Task: estimate the DFT-PBEsol result for tetragonal ordered Sn0.1Si0.9 in I-4, No. 82.
Answer: calculated bandgap 0.47 eV

Task: estimate the DD-RSH-CAM+SOC result for orthorhombic ordered Sr0.75Ca0.25Te in Cmmm, No. 65.
Answer: calculated bandgap 2.53 eV

Q: What does DFT-HSE06 give for rhombohedral HfZrRh2As2 in R3m, No. 160 (cell parameters taken from HfZrRh2Sb2)?
A: The calculated bandgap is 0.67 eV.

Task: estimate the DFT-HSE06 result for orthorhombic ZrRhPdAu in Pmmm, No. 47 ([010] axis strained uniaxially by +0.8%).
Answer: calculated bandgap 0.00 eV

Task: estimate the TASK result for rhombohedral TiVO3 in R3c, No. 161 (remark: not the ground state).
Answer: calculated bandgap 0.28 eV

Q: What does DFT-PBEsol give for orthorhombic TiTaP in Pmmn, No. 59?
A: The calculated bandgap is 0.00 eV.

Q: What does DFT-PBEsol give for orthorhombic Ba2Cd2Au4ZnCu in C222, No. 21 (cell parameters taken from Ba2Cd2Au4ZnAg)?
A: The calculated bandgap is 0.00 eV.

Q: What does HSEsol give for rhombohedral Na3MnH6 in R-3, No. 148 ((11-20)-plane biaxial strain: -3.6%, cell clamped out of plane)?
A: The calculated bandgap is 2.32 eV.

Task: estimate the BEEF-vdW result for Ga3AlP4 in P-4m2.
Answer: calculated bandgap 1.71 eV

Q: What does HSE12s give for fluorite-type PtAl2 in Fm-3m, No. 225 ([001] axis strained uniaxially by -3.6%)?
A: The calculated bandgap is 0.00 eV.
In experiments on unstrained PtAl2 (Fm-3m), the band gap is 0 eV (a metal, no gap).

Q: What does r2SCAN+SOC give for La2O3 in P-3m1 (at 8 GPa)?
A: The calculated bandgap is 4.21 eV.
Experimentally, La2O3 (P-3m1) at ambient pressure has a band gap of 5.4 eV (single crystal, optical absorption edge).

Task: estimate the DSH result for tetragonal WO3 in P4/ncc, No. 130 ([110] axis strained uniaxially by +3%).
Answer: calculated bandgap 2.32 eV
As measured, unstrained WO3 (monoclinic, P21/c) has a band gap of 2.8 eV.

Q: What does revM11 give for tetragonal Ba2LaNbO6 in I4/m, No. 87?
A: The calculated bandgap is 10.24 eV.

Task: estimate the HSE12s result for rhombohedral SrIrZn2 in R3m, No. 160.
Answer: calculated bandgap 0.00 eV

Q: What does HISS give for orthorhombic ordered HfIn0.5Ga0.5 in Amm2, No. 38?
A: The calculated bandgap is 0.00 eV.

Task: estimate the DFT-HSE06 result for tetragonal SnSi5 in I-4m2, No. 119 (uniaxially strained by +3% along [001], zero transverse strain).
Answer: calculated bandgap 0.84 eV

Q: What does DFT-PBEsol give for tetragonal BaCaW2O8 in I-4, No. 82?
A: The calculated bandgap is 4.15 eV.

Task: estimate the BEEF-vdW result for rhombohedral KAuF6 in R-3, No. 148.
Answer: calculated bandgap 2.01 eV

Task: estimate the HSE03 result for trigonal Au2Se in P-3m1, No. 164.
Answer: calculated bandgap 0.00 eV

Task: estimate the MS1 result for hexagonal AgZnSn in P63mc, No. 186.
Answer: calculated bandgap 0.00 eV

Q: What does PBEsol+D3(BJ) give for vacancy-ordered double perovskite Rb2TeBr6?
A: The calculated bandgap is 1.44 eV.
In experiments on it, the optical gap is 2.07 eV (powder, UV-visible absorption edge).

Q: What does SG4 give for beta-PtO2 in Pnnm (-1.5% uniaxial strain along [001])?
A: The calculated bandgap is 0.66 eV.
Experiment gives PtO2 (P-3m1) a band gap of 1.3 eV (film, optical).

Task: estimate the HISS result for B1 GaAs.
Answer: calculated bandgap 0.00 eV
Experiment gives GaAs (zincblende, F-43m) a band gap of 1.42 eV (300 K, spectroscopic ellipsometry).

Task: estimate the DFT-PBEsol result for orthorhombic HfPb2GeO8 in Pmmm, No. 47.
Answer: calculated bandgap 0.00 eV